Calculated properties

Pt2Mo-type Ni<sub>2</sub>V, (100) surface plane, d<sub>slab</sub> = 6.2 Å by rev-vdW-DF2 (remark: doubtful: it includes the strain energy of another functional's geometry) → surface energy σ 2.89 J/m²
N<sub>2</sub>SiZn (No. 156), (11-20) surface plane, d<sub>slab</sub> = 6.2 Å by DFT-LDA → conduction band minimum below the vacuum level 4.47 eV
Nb2MoSi6 (C222), neutral Si vacancy (next to 3 Mo, 2 Nb and 9 Si), 36-atom cell, from the pure elements by r²SCAN → E<sub>f</sub> 2.00 eV
Ga<sub>3</sub>O<sub>6</sub>Sc (No. 146) by GGA-PBE → formation energy referenced to the R-3c phases of Sc<sub>2</sub>O<sub>3</sub> and Ga<sub>2</sub>O<sub>3</sub> 21.93 meV per atom
AgAu<sub>2</sub> (No. 71) by GGA-PBEsol → ΔE<sub>f</sub> -0.05 eV/atom
BBeLiO<sub>3</sub> (No. 2) by PET-OMat-S (machine-learned potential) → cell volume per atom 8.8 Å³ per atom [experiment: volume = 8.54 Å³/atom (293 K, diffraction)]
HfN<sub>3</sub>Zr<sub>2</sub> (No. 164) by PET-OMAD-S (machine-learned potential) → ΔE<sub>f</sub> -1.97 eV/atom
GaN, (10-10) surface plane, d<sub>slab</sub> = 11.2 Å by MS2 → IP 5.78 eV [experiment: GaN (P63mc): ionisation energy = 7.5 eV (p-type; sum of electron affinity and band gap)]
thiogallate-type Al<sub>2</sub>CdSe<sub>4</sub>, Ag dopant on a Cd site (AgCd), 1 in every 5 substituted by GGA-PBEsol → substitutional energy 1.75 eV
In<sub>6</sub>SSe<sub>3</sub>Te<sub>2</sub> (No. 8) by HSE (remark: doubtful: it includes the strain energy of another functional's geometry) → formation energy referenced to the Cm phases of In<sub>6</sub>Se<sub>5</sub>S and In<sub>6</sub>Te<sub>5</sub>S 8.979 meV per atom
zircon GeO<sub>4</sub>Th by MACE-MPA-0 (machine-learned potential) → cell volume per atom 14.6 Å³ per atom [experiment: volume = 14.24 Å³/atom (diffraction)]
BaTe, (110) surface slab, thickness of about 10 Å, with substitution of the outermost Ba by Pb by GGA-PBEsol → conduction band minimum below the vacuum level 4.54 eV
Sb<sub>2</sub>Th, (100) surface slab, thickness of about 9 Å, with substitution of the outermost Sb by Bi by GGA-PBEsol (remark: doubtful) → density of states N(E) averaged over approximately E<sub>F</sub> ± 0.2 eV 0.731 states/eV per atom
NiAs-type CuSn (No. 194), (10-10) surface plane, d<sub>slab</sub> = 3.5 Å by WC → calculated band gap 0.00 eV
B31 MnP by GGA-PBE → density of states N(E) averaged over approximately E<sub>F</sub> ± 0.2 eV 0.529 states/eV per atom, degree of spin polarisation around E<sub>F</sub> -48.76 %, maximum site-projected spin moment 1.481 Bohr magnetons [experiment: ordered moment = 1.29 μB (for Mn, roughly, in the ferromagnetic phase)]
C<sub>3</sub>N<sub>3</sub>NbTa<sub>5</sub> (No. 44), neutral C-on-N antisite defect (CN) (next to 5 Ta), 36-atom simulation cell by GGA-PBE → density of states N(E) averaged over approximately E<sub>F</sub> ± 0.4 eV 0.347 states/eV per atom